[vdW-DF-cx] orthorhombic InBiBa2S5 in Cmc21, #36: a-axis lattice constant = 4.161 angstrom, b-axis length = 18.193 angstrom, lattice parameter c = 12.661 angstrom; vs measured: a = 4.253, b = 18.252, c = 12.685 Å (293 K, diffraction, on the paper's own axes)
[LAK] NaSmP2S6 in P21/c: a-axis lattice constant = 11.775 angstrom, b-axis length = 7.368 angstrom, lattice parameter c = 11.229 angstrom, β = 111.13 °